Simulation summary

When GaB₃N₃P in Pmm2 (P = 2 GPa) is calculated with HSE06@PBE, the calculated Eg (direct) is 2.609 eV. We ran LDA on In₂Ga₅P₇ in R3m (biaxially strained by -0.75% in the (0001) plane) and found that its calculated Eg (direct) is 0.576 eV. We ran PW91 on GaAl₂Sb₂As in Imm2 (+1.5% (001) biaxial strain, out-of-plane dimension fixed) and found that its calculated Eg (direct) is 0.302 eV. When brookite titania (ε_[010] = -1%, uniaxial) is calculated with PBE, the calculated Eg (direct) is 2.320 eV. In experiments on unstrained TiO2 (brookite, Pbca), the band gap is 3.2 eV (approximate). We ran PBEsol on fluorite calcium difluoride (P = 2.5 GPa) and found that its calculated Eg (direct) is 7.729 eV. In experiments on CaF2 (Fm-3m) at ambient pressure, the smallest direct gap is 12.1 eV (far-UV reflectance). When TlNbS3 in Pnma is calculated with HSE06@PBE, the calculated Eg (direct) is 1.260 eV. We ran PBE0@PBE on NbNO in I4₁md and found that its calculated Eg (direct) is 3.436 eV. When NbNO (P21/c) is measured, the band gap is 2.1 eV (film). When zinc-blende gallium(III) arsenide is calculated with PBE0, the calculated Eg (direct) is 1.849 eV. Measurements on it find a band gap of 1.4 eV (cubic, 298 K).